Computed values

Calculations on Li3Ag5Si4P8 (space group I-4c2) with r²SCAN yield a net magnetization of 0.0 Bohr magnetons per atom.

Calculations on Cs2NaNiPd2RhTe6 (space group C2/m) with r2SCAN+rVV10 yield a net magnetization of 0.0 Bohr magnetons per atom.

With r²SCAN, we obtain for the (001) Zr6Re2Os surface (space group Cmcm) an electron work function of 4.1 eV.

Calculations on the (112) CaRhIn2 surface (space group Cmcm) with r²SCAN yield a surface formation energy of 1.0 J/m2.

Calculations on CaFeSn(PO4)3 (space group R3c) with r2SCAN+U yield a mass per unit volume of 3.50 g/cm^3 and an energy above the convex hull of competing phases of -1 meV atom⁻¹.

Calculations on InNb6N3 (space group P63/mmc) (spin-orbit: if heavy) with r²SCAN yield an Allen-Dynes logarithmic average frequency ω_ln (r2SCAN, any SOC correction included) of 23.5 meV, a clean-limit λ_L (r2SCAN, SOC-corrected where applicable) of 67 nm, an intrinsic coherence length ξ_0 (r²SCAN, SOC-corrected where applicable) of 30 nm, a r2SCAN pairing gap variation over the Fermi surface, with spin-orbit correction if any of 34 %, an electron–phonon coupling constant times mean square phonon energy (r2SCAN, including any spin–orbit correction) of 855 meV² and a depairing critical current density in the clean limit of 75 MA/cm².

With r²SCAN, we obtain for SnN2 (space group Pa-3) a formation energy of 0.3 eV/atom.

Calculations on CuAl2-type CrSb2 (space group I4/mcm) (no spin) with r²SCAN yield a cell volume per atom of 19 A^3/atom. In the lab, CrSb2 (Pnnm) shows a volume of 22.59 Å³/atom (diffraction).

Calculations on Ni2B (space group Fm-3m) with r²SCAN yield a modulus of rigidity of 83 GPa and a Young's modulus E of 223 GPa.

Calculations on PbSnO4 (space group Cmmm) with HSE06 yield a net magnetization of 0.0 Bohr magnetons per atom.

With r2SCAN+rVV10, we obtain for the (210) Ba8CuZnGa2N8 surface (space group Pmmm) a surface formation energy of 0.5 J/m2.

With HSE06, we obtain for Mg3BeS4 (space group I-42m) (temperature: 300) a HSE06 lattice thermal conductivity κ_lat in the c direction at room temperature from the phonon Boltzmann equation of 21.88 W m-1 K-1.